Computed values

## TiAl<sub>3</sub> (titanium trialuminide) (Pm-3m), constrained to the TiRu<sub>3</sub> lattice
HSE06 hybrid DFT results
calculated band gap: 0.0 eV
measured: unstrained TiAl3 (phase not stated): band gap 0 eV (metallic, no gap)

## Li<sub>3</sub>NbO<sub>4</sub> (trilithium niobate) (I4/mmm), at a pressure of 6 GPa
HISS+SOC results
calculated band gap: 3.3 eV

## MgIrGa (I4mm), +2% biaxial strain in the (001) plane
vdW-DF3-opt2 results
volume: 15 Å³/atom

## Cd<sub>2</sub>AgCuBa<sub>2</sub>S<sub>5</sub> (Cm)
TASK results
calculated smallest direct gap: 1.935 eV

## δ-Al<sub>3</sub>Pd<sub>2</sub>, under biaxial strain of -1% in the (11-20) plane
SCAN results
volume: 15 Å³/atom

## Sr<sub>4</sub>As<sub>2</sub>N (I4/mmm)
r2SCAN meta-GGA results
density: 4.318 g/cm³
mean distance to the nearest neighbour: 2.743 Å
lattice constant a: 4.943 Å
lattice constant c: 16.19 Å
mean distance from the As site to its 9 nearest neighbours: 3.393 Å

## Al<sub>2</sub>InSc<sub>3</sub>N<sub>6</sub> (P-3m1), constrained to the Sc<sub>3</sub>GaAl<sub>2</sub>N<sub>6</sub> lattice
r2SCAN meta-GGA results
mean distance to the nearest neighbour: 2.131 Å
mean distance from the In site to its 6 nearest neighbours: 2.237 Å

## ZnCd<sub>2</sub>MgS<sub>4</sub> (R3m)
WC results
energy of formation: -0.9 eV/atom

## MgO (magnesium monoxide) (Fm-3m), under biaxial strain of +2.4% in the (110) plane
BEEF-vdW results
energy relative to the unstrained cell: 11.54 meV/atom
mean in-plane stress, positive in tension: 7.996 GPa

## Ta<sub>3</sub>S<sub>2</sub> (I4/mmm), constrained to the V<sub>3</sub>S<sub>2</sub> lattice
r2SCAN+D3(BJ) results
density of states within about 0.2 eV of the Fermi level: 0.469 states/eV per atom

## TiTaW2 (Pmmm)
DFT (PBEsol) results
bulk modulus: 235 GPa

## InZrTe (P4/nmm)
r2SCAN meta-GGA results
energy of formation: -0.4 eV/atom

## CaLaRuCu (Amm2)
MACE-MPA-0 (machine-learned potential) results
energy of formation: -0.1 eV/atom

## AgPtZr (I4mm), constrained to the TiPtAg lattice
DFT-LDA results
density of states within about 0.2 eV of the Fermi level: 0.410 states/eV per atom
mean Fermi velocity: 5.164 10⁵ m/s

## CdTi<sub>2</sub> (Fmmm)
HSE06 hybrid DFT results
volume: 18 Å³/atom
measured: CdTi2 (I4/mmm): volume 18.36 Å³/atom (diffraction)

## SnThK<sub>2</sub>S<sub>4</sub> (P2/m), constrained to the Tl<sub>2</sub>ThSnS<sub>4</sub> lattice
r2SCAN meta-GGA results
lowest optical phonon at the zone centre (negative if imaginary): 28.37 cm⁻¹
mean electronic relative permittivity: 5.402
long-wavelength refractive index (mean over directions): 2.324

## NH4I (Imm2)
DFT (PBEsol) results
remark: without LO-TO splitting
top optical phonon: 3272 cm-1

## AsO₆Ra₂Y (No. 225)
r2SCAN meta-GGA results
static permittivity: 19

## MoTa<sub>3</sub>C<sub>4</sub> (Pmmm)
DFT (PBEsol) results
density of states within about 0.2 eV of the Fermi level: 0.390 states/eV per atom
shear modulus (Hill average): 217.3 GPa
Young's modulus (Hill average): 539.0 GPa
Poisson's ratio (Hill average): 0.240
longitudinal speed of sound in a polycrystal: 6.924 km/s
transverse speed of sound in a polycrystal: 4.049 km/s

## InCsS<sub>2</sub> (I4/mcm)
r2SCAN+rVV10 results
remark: doubtful: it includes the strain energy of another functional's geometry
energy of formation: -1.2 eV/atom

## YHBr<sub>2</sub> (P6<sub>3</sub>/mmc), under biaxial strain of +1.2% in the (0001) plane
B3PW91 results
calculated band gap: 4.9 eV

## V<sub>4</sub>GeSiN<sub>2</sub> (P-6m2)
SCAN results
remark: doubtful: it includes the strain energy of another functional's geometry
energy of formation: -0.8 eV/atom

## ZnLa<sub>2</sub>Ca (P4/mmm)
rVV10+U results
volume: 33 Å³/atom

## Zr<sub>2</sub>Te (P6<sub>3</sub>/mmc), constrained to the Zr<sub>2</sub>Se lattice
DFT-LDA results
remark: without LO-TO splitting
top optical phonon: 300 cm-1

## V<sub>2</sub>Ba<sub>2</sub>Se<sub>2</sub>OF<sub>2</sub> (I4/mmm), under uniaxial strain of +1.5% in the [100] direction
BEEF-vdW results
remark: not the ground state
volume: 20 Å³/atom

## ZnCd<sub>3</sub>SeTe<sub>3</sub> (R3m), under biaxial strain of -1.5% in the (10-10) plane
optB88-vdW results
volume: 33 Å³/atom

## LaRh2GaGe (I4mm)
DFT (PBEsol) results
calculated band gap: 0.0 eV

## GaAgMg<sub>2</sub>Te<sub>4</sub> (I-42m)
PET-OMAD-S (machine-learned potential) results
volume: 32 Å³/atom

## Zr2Te3SeCl4 (Cm), +1.5% shear strain between [100] and [010]
DFT (PBEsol) results
remark: doubtful: it relaxed to a cell whose proportions differ from the given one's by over 8%; without LO-TO splitting
top optical phonon: 279 cm-1

## TiGeO4 (I-4m2), -3.6% biaxial strain in the (110) plane
SevenNet-l3i5 (machine-learned potential) results
energy relative to the unstrained cell: 22.00 meV/atom
mean in-plane stress, positive in tension: -8.791 GPa

## Hf<sub>2</sub>Ge (I4/mcm), +4.5% [100] uniaxial strain, lateral dimensions fixed
HSE06 hybrid DFT results
remark: doubtful
density of states within about 0.2 eV of the Fermi level: 0.322 states/eV per atom

## NiTaSi (F-43m)
AM05 results
remark: without LO-TO splitting
top optical phonon: 320 cm-1